β-Ge3N4 [P63/m], started as P63/m | DFT (r2SCAN) | calculated band gap 2.35 eV
Hf3GeO8 [Cmmm, orthorhombic], at 3 GPa | DFT (PBEsol) | calculated band gap 1.42 eV
Na3As [Fm-3m], -1% uniaxial strain along [110] | HSE06@PBE | calculated band gap 0.86 eV
ordered Mg0.5Zn0.5Te [P-4m2, tetragonal] | GW (G0W0@PBE) | calculated band gap 2.34 eV
KBaZrNbO6 [F-43m, cubic], +1.6% biaxial strain in the (001) plane | HSE06@PBE | calculated band gap 4.12 eV
strontium mercury telluride SrHgTe2 [R-3m, rhombohedral] | SCAN | calculated band gap 0.21 eV
ordered In0.5Ga0.25Al0.25As0.5P0.5 [Pmm2, orthorhombic] | HSE06@PBE | calculated band gap 1.66 eV
scandium indium nitride Sc2InN3 [P-3m1, trigonal], +2% biaxial strain in the (10-10) plane | HSEsol | calculated band gap 1.68 eV
yttrium aluminum nitride YAl4N5 [C2/m, monoclinic] | DFT (r2SCAN) | calculated band gap 2.29 eV
GeSb2S4 [R3m] | rev-vdW-DF2 | calculated band gap 0.21 eV
indium gallium aluminum arsenide InGaAlAs3 [P3m1, trigonal] | PW91 (remark: doubtful: the gap is so narrow that the bands may be crossed or inverted) | calculated band gap 0.13 eV
hafnium tantalum niobium carbide HfTa2Nb3C6 [Cm, monoclinic], +3% biaxial strain in the (100) plane | DFT (PBEsol) | calculated band gap 0.00 eV
sodium chromium oxide NaCrO2 [C2/m, monoclinic], +3% uniaxial strain along [001] | hybrid DFT (HSE06) | calculated band gap 4.74 eV
Nb2CS [P63/mmc, hexagonal], on the lattice of Zr2CS | DFT (PBEsol) | calculated band gap 0.00 eV [experimental value: unstrained Nb2CS (P63/mmc): band gap = 0 eV (a metal, no gap)]
gallium aluminum arsenide GaAl2As3 [I-4m2, tetragonal], +1% biaxial strain in the (001) plane | GW (G0W0@PBE) | calculated band gap 1.74 eV
GaIn2Sb2As [P3m1, trigonal] | TPSS | calculated band gap 0.00 eV
Li2PbGeS4 [I-4], on the lattice of Li2PbGeSe4 | HSE06@PBE | calculated band gap 2.23 eV [experimental value: unstrained Li2PbGeS4 (I-42m): optical gap = 2.41 eV (reported as an indirect gap, at an unstated temperature)]
LiBiPb2O6 [R3] | DFT (PBEsol) | calculated band gap 0.82 eV
AuCu3-type ScIn3 [Pm-3m] | LAK | calculated band gap 0.00 eV
SiC [Amm2], +3% biaxial strain in the (001) plane | HSE06@PBE | calculated band gap 1.04 eV [experimental value: unstrained SiC (4H, P63mc): band gap = 3.26 eV (below 5 K)]
CrVO3 [R3c], +3% shear strain between [1-100] and [11-20] | DFT (LDA) | calculated band gap 0.00 eV
YScIn2N4 [Pmm2], -0.8% uniaxial strain along [100] | hybrid DFT (HSE06) | calculated band gap 2.38 eV
CuNiSn2 intermetallic [P-3m1, trigonal] | DFT (PBE) | calculated band gap 0.00 eV
AgBiCl4, sheet, on the lattice of NaBiCl4 | DFT (PBEsol) | calculated band gap 1.57 eV